tetragonal GaAl₂Zr (P4/mmm) / PET-OMAD-S (machine-learned potential) / lowest optical phonon at the zone centre (negative if imaginary): 130.2 cm⁻¹
SiC (Cmmm) / PET-MAD-S 1.6+D3(BJ) (machine-learned potential) (remark: without LO-TO splitting) / top optical phonon: 1443 cm-1; vs experimental value: SiC (3-layer polytype, F-43m): highest zone-centre phonon = 795 cm⁻¹ (Raman)
Hf3ZrC2S2 (P3m1) / r2SCAN / phonon-limited resistivity at 300 K: 15.2 μΩ cm
monoclinic Zr₂IClBr₄ (Pm) / r2SCAN / calculated smallest direct gap: 0.448 eV
orthorhombic ZnPtSr₂ (Amm2) / r2SCAN / volume: 28.6 Å³/atom
Ru2Al3 (I4/mmm) / HSE06 / energy of formation: -0.90 eV/atom
trigonal In₃PAsSb (P3m1) / PBEsol / energy of formation: -0.12 eV/atom
Au2Cu3 (R-3m) / optB88-vdW / volume: 15.4 Å³/atom